compound	symmetry	case	experimental value	method	remark	result
Zn<sub>2</sub>MgSSe<sub>2</sub>	P3m1, No. 156	in the CdZn<sub>2</sub>SSe<sub>2</sub> lattice	-	r2SCAN meta-GGA	-	calculated band-gap energy 2.12 eV
SiZr<sub>5</sub>N<sub>6</sub>	C2/m, No. 12	-	-	DFT (PBE)	-	N(E) within ~0.4 eV of E<sub>F</sub> 0.283 states/eV per atom
In<sub>5</sub>Sb<sub>4</sub>Bi	R3m, No. 160	biaxially strained by +2.4% in the (0001) plane	-	DFT (PBEsol)	-	average volume per atom 36.5 Å^3/atom
AlNiCo<sub>2</sub>	Pmmm, No. 47	-	-	DFT (PBEsol)	-	formation enthalpy -0.18 eV atom⁻¹
CuCo	C2/m, No. 12	uniaxially strained by +0.8% along [100]	-	DFT (PBE)	-	cell length a 9.159 Å; cell length b 2.509 Å; unit-cell edge length c 4.436 Å; calculated density 8.855 g/cc; average nearest-neighbor distance ⟨d<sub>NN</sub>⟩ 2.454 Å; shortest Cu–neighbor distance in the first coordination shell 2.470 Å
HfNbO4	Pc	-	-	MACE-MPA-0 (machine-learned potential)	-	bulk modulus K 200 GPa
α-plumbous oxide	P4/nmm, No. 129	-	-	optB88-vdW	-	E − E(Pbcm) 7.39 meV/atom
Ru2IrNi	Pmm2	+1.5% uniaxial strain along [100]	-	WC	-	N(E) within ~0.2 eV of E<sub>F</sub> 1.156 states/eV per atom; ⟨v<sub>F</sub>⟩ 3.162 10⁵ m/s
CaTaNb2O6	Amm2	-	-	DFT (PBEsol)	-	N(E) within ~0.2 eV of E<sub>F</sub> 0.306 states/eV per atom
osbornite (titanium(III) nitride)	-	biaxially strained by +1.2% in the (001) plane	unstrained TiN (Fm-3m): volume = 9.49 Å³/atom (diffraction)	SevenNet-l3i5 (machine-learned potential)	-	average volume per atom 9.8 Å^3/atom
tin(II) oxide	Pmn2<sub>1</sub>, No. 31	-	-	MS2	-	hole effective mass (harmonic mean over directions) 0.831 m₀
La2Ni2Ga3Al	Amm2	+3% biaxial strain in the (010) plane, other dimensions held	-	DFT (PBEsol)	-	average nearest-neighbor distance ⟨d<sub>NN</sub>⟩ 2.672 Å; shortest La–neighbor distance in the first coordination shell 3.249 Å; longest La bond length in the first coordination shell 3.536 Å
MoReSe4	-	sheet, -0.75% biaxial strain in its plane	-	PET-OMat-S (machine-learned potential)	-	E(ε) − E(0) 0.963 meV/atom; average in-plane stress (tensile positive) -0.661 N/m
B<sub>3</sub>N<sub>2</sub>As	P3m1, No. 156	-	-	GFN1-xTB (tight binding)	-	average volume per atom 8.4 Å^3/atom
Ni<sub>4</sub>Pt<sub>4</sub>CoFe<sub>3</sub>	Pmm2, No. 25	uniaxially strained by +1% along [100]	-	DFT (PBE)	-	net spin moment 1.26 μ_B/atom
Sc<sub>2</sub>GeSiO<sub>7</sub>	Cm, No. 8	biaxially strained by +2.4% in the (010) plane	-	DFT (PBE)	-	hole effective mass (harmonic mean over directions) 2.419 m₀; E(ε) − E(0) 9.309 meV/atom; mean in-plane stress σ<sub>∥</sub> (positive = tensile) 5.209 GPa
ordered GaSe<sub>0.5</sub>S<sub>0.5</sub>	Pmn2<sub>1</sub>, No. 31	-	-	DFT (PBE)	-	average electron effective mass 0.33 m₀
WMoCuAl5	P4/mmm	-	-	SevenNet-0 (machine-learned potential)	-	formation enthalpy -0.22 eV atom⁻¹
Li4Ag2ZnGe	R3m	-0.75% uniaxial strain along [0001]	-	DFT (PBEsol)	-	avg. transverse strain ε<sub>T</sub> 0.143 %
Zr4Al3	P6/mmm	-1.2% biaxial strain in the (0001) plane	-	r2SCAN meta-GGA	-	N(E) within ~0.2 eV of E<sub>F</sub> 0.477 states/eV per atom; E(ε) − E(0) 4.469 meV/atom; mean in-plane stress σ<sub>∥</sub> (positive = tensile) -3.040 GPa
zinc-blende indium monophosphide	F-43m, No. 216	-	shear modulus = 34.3 GPa (isotropic average of measured elastic constants), Young's modulus = 86 GPa, C11 = 100 GPa, C12 = 57.6 GPa (single crystal, 298 K), C44 = 46 GPa (cubic ZnS structure), Poisson's ratio = 0.369 (zincblende, single crystal, 300 K, stress and transverse strain within {111} plane, from measured elastic constants, ultrasonic wave velocities)	GFN1-xTB (tight binding)	-	modulus of rigidity (Hill average) 25.84 GPa; VRH-averaged elastic modulus E 68.79 GPa; C<sub>11</sub> 91.08 GPa; C<sub>12</sub> 56.28 GPa; C<sub>44</sub> 33.69 GPa; Hill-averaged Poisson ratio 0.331
ordered Ge<sub>0.25</sub>Si<sub>0.75</sub>	P3m1, No. 156	biaxially strained by -2% in the (10-10) plane	-	DFT-LDA	-	unit-cell edge length c 6.222 Å; calculated density 3.308 g/cc; average nearest-neighbor distance ⟨d<sub>NN</sub>⟩ 2.327 Å; shortest Ge–neighbor distance in the first coordination shell 2.342 Å; longest Ge bond length in the first coordination shell 2.360 Å; out-of-plane strain ε<sub>⊥</sub> for the (10-10) orientation 1.076 %
terbium dihydride	Fm-3m, No. 225	(111) biaxial strain, ε<sub>∥</sub> = -2.25%, ε<sub>⊥</sub> = 0	-	LDA (VWN)	not the ground state; doubtful: the cells may differ in a second way, such as a distortion that only some of them made, so their differences needn't come from the stated change	N(E) within ~0.2 eV of E<sub>F</sub> 3.692 states/eV per atom
LiNbO3	P4mm	+3.38% shear strain between [001] and [110]	-	MACE-MPA-0 (machine-learned potential)	-	E(ε) − E(0) 0.938 meV/atom; shear component of the stress tensor 0.687 GPa
Mg3ZnO4	R-3m	-	-	rigid-ion Morse (force field)	-	bulk modulus K 173 GPa
HfSiC2	P3m1	-	-	DFT-LDA	doubtful: it includes the strain energy of another functional's geometry	formation enthalpy -0.05 eV atom⁻¹
Al<sub>2</sub>O<sub>2</sub>Se	I4/mmm, No. 139	-	-	SevenNet-0 (machine-learned potential)	-	average volume per atom 12.4 Å^3/atom
TiZr<sub>2</sub>HfO<sub>8</sub>	P2, No. 3	under +1.5% shear between [010] and [001]	-	DFT (PBEsol)	-	average electron effective mass 0.83 m₀
CoIr<sub>2</sub>Ru<sub>3</sub>	P-3m1, No. 164	uniaxially strained by -0.75% along [0001]	-	DFT (PBE)	-	N(E) within ~0.2 eV of E<sub>F</sub> 1.062 states/eV per atom; spin polarization near E<sub>F</sub> -7.40 %; maximum local spin moment 1.244 Bohr magnetons
diamond (carbon)	-	biaxially strained by +0.5% in the (111) plane	-	PET-OMat-S (machine-learned potential)	-	lowest ω<sub>opt</sub>(Γ) (< 0 if imaginary) 1232 1/cm
Ti<sub>4</sub>CN	I-4m2, No. 119	biaxially strained by +0.5% in the (001) plane	-	rSCAN	-	average volume per atom 13.0 Å^3/atom
GeZrO<sub>4</sub>	Cmmm, No. 65	-	-	SCAN	-	calculated E<sub>g</sub> (direct) 1.909 eV